r²SCAN run on NaBiMn₂O₆ in R-3 finished: largest atom-resolved magnetic moment = 2.38 Bohr magnetons, magnetisation μ_0M = 0.00 T, energetic preference for ferromagnetism over the lowest-lying alternative ordering = -32 meV per magnetic atom
r²SCAN run on CaMg2FeNi8 in R-3m finished: largest atom-resolved magnetic moment = 2.92 Bohr magnetons, magnetisation μ_0M = 0.49 T, magnitude of the spin polarisation of the Fermi-level density of states = 53 %, energetic preference for ferromagnetism over the lowest-lying alternative ordering = 17 meV per magnetic atom
r²SCANh run on Ba₄Fe₃TiO₁₂ in Cm finished: largest atom-resolved magnetic moment = 3.14 Bohr magnetons, magnetisation μ_0M = 0.00 T
r²SCAN run on nickel manganite in Imma finished: largest atom-resolved magnetic moment = 3.77 Bohr magnetons, magnetisation μ_0M = 0.96 T, energetic preference for ferromagnetism over the lowest-lying alternative ordering = -80 meV per magnetic atom; vs observed: NiMn2O4 (Fd-3m): saturation moment per atom = 0.0943 μB (cation distribution parameter y = 0.80)
r²SCAN+rVV10 run on Cs6Fe2O5 in Cm finished: largest atom-resolved magnetic moment = 3.09 Bohr magnetons, magnetisation μ_0M = 0.00 T, energetic preference for ferromagnetism over the lowest-lying alternative ordering = -97 meV per magnetic atom
GGA-PBEsol run on MnPtO4 in I41md finished: largest atom-resolved magnetic moment = 2.14 Bohr magnetons, magnetisation μ_0M = 0.00 T, magnitude of the spin polarisation of the Fermi-level density of states = 0.0 %, energetic preference for ferromagnetism over the lowest-lying alternative ordering = -63 meV per magnetic atom
r²SCAN+U run on chromic oxide in Pccn finished: largest atom-resolved magnetic moment = 2.35 Bohr magnetons, magnetisation μ_0M = 0.00 T, energetic preference for ferromagnetism over the lowest-lying alternative ordering = -44 meV per magnetic atom; vs observed: Cr2O3 (R-3c): ordered moment = 2.8 μB (for Cr, 4.2 K)
r²SCAN run on UCu₂P₂ in P-3m1 finished: largest atom-resolved magnetic moment = 1.99 Bohr magnetons, magnetisation μ_0M = 0.00 T, magnitude of the spin polarisation of the Fermi-level density of states = 0.0 %, energetic preference for ferromagnetism over the lowest-lying alternative ordering = -14 meV per magnetic atom; vs observed: ordered moment = 2 μB (for U)